{"formula": "ordered Ge₀.₂₅Si₀.₇₅O₂", "sg": "Cmmm", "case": "uniaxial strain ∥ [010]: -2.25%, transverse dimensions constant", "xc": "HSE06+D3(BJ)", "theoretical energy gap [eV]": 5.94}
{"formula": "Ba₂ZrSnO₆", "sg": "Fm3̄m", "case": "pressurized to 8 GPa", "xc": "PBEsol", "theoretical energy gap [eV]": 4.68, "observed": "BaZr0.5Sn0.5O3 (alloy, Pm-3m) at ambient pressure: band gap 4.2 eV (UV-vis diffuse reflectance at room temperature)"}
{"formula": "ordered ScGa₀.₅Al₀.₅O₃", "sg": "Cm", "xc": "PBE", "theoretical energy gap [eV]": 3.64}
{"formula": "Cu₃Sn", "sg": "Pmmn", "case": "-0.8% biaxial strain parallel to (001)", "xc": "PBE", "theoretical energy gap [eV]": 0.00, "observed": "unstrained Cu3Sn (Cmcm): band gap 0 eV (metallic, no gap)"}